{"formula": "rhombohedral ZrTeHI", "sg": "R3m, rhombohedral", "xc": "r²SCAN+rVV10+SOC", "hole eff. mass (directional harmonic avg.) [mₑ]": 0.594}
{"formula": "tetragonal CO2", "sg": "P42/mnm, tetragonal", "case": "at 0.5 GPa", "xc": "PBEsol+D3(BJ)", "remark": "doubtful", "hole eff. mass (directional harmonic avg.) [mₑ]": 2.794}
{"formula": "cubic SnSr6SiNF", "sg": "F-43m, cubic", "xc": "HSE06", "calculated smallest direct gap [eV]": 0.377, "hole eff. mass (directional harmonic avg.) [mₑ]": 0.085, "Hill shear modulus [GPa]": 34.22, "Young's modulus (Voigt–Reuss–Hill average) [GPa]": 80.42, "C11 [GPa]": 86.79, "C12 [GPa]": 18.45}
{"formula": "orthorhombic Sn4CuMnSc2", "sg": "Amm2, orthorhombic", "xc": "WC", "calculated bandgap [eV]": 0.00}
{"formula": "tetragonal Ta2Se", "sg": "P4/nmm, tetragonal", "case": "-3% biaxial strain in the (001) plane, other dimensions held", "xc": "HSE06+D3(BJ)", "calculated bandgap [eV]": 0.00, "expt.": "unstrained Ta2Se (P4/nmm): band gap 0 eV (a metal, no gap)"}
{"formula": "tetradymite-type Bi2Te2Se", "sg": "R-3m", "case": "+4.5% uniaxial strain along [11-20], other dimensions held", "xc": "HSE06+D3", "calculated smallest direct gap [eV]": 0.546, "strain-induced change in total energy [meV per atom]": 14.94, "σ_uniaxial (tensile > 0) [GPa]": 2.977, "expt.": "Bi2Te2Se (R-3m): band gap 0.3 eV (n-type)"}
{"formula": "cubic Ni2SiSe4", "sg": "Fd-3m, cubic", "xc": "r2SCAN", "density of states N(E) averaged over approximately EF ± 0.4 eV [states/eV per atom]": 0.635, "Hill shear modulus [GPa]": 23.43, "Young's modulus (Voigt–Reuss–Hill average) [GPa]": 64.67, "C11 [GPa]": 100.9, "C12 [GPa]": 84.10, "C44 [GPa]": 45.13}
{"formula": "rhombohedral Cu2Au3", "sg": "R-3m, rhombohedral", "xc": "r2SCAN", "crystal density [g/cm^3]": 15.43, "mean nearest-neighbor separation [angstrom]": 2.630, "a-axis length [angstrom]": 2.824, "lattice constant c [angstrom]": 33.55, "average of the 12 shortest interatomic distances from the Au site [angstrom]": 2.862}